DFT results

According to GFN1-xTB (tight binding), ordered Ge$_{0.125}$Si$_{0.875}$ (space group Cmm2) (at 4.5 GPa) (remark: without LO-TO splitting) has a top zone-centre optical mode of 508 cm⁻¹. In the lab, GaN (F-43m) shows a highest zone-centre phonon of 552 cm⁻¹. At the rev-vdW-DF2 level, GaN (space group P6$_{3}$/mmc) (remark: without LO-TO splitting) shows a top zone-centre optical mode of 714 cm⁻¹.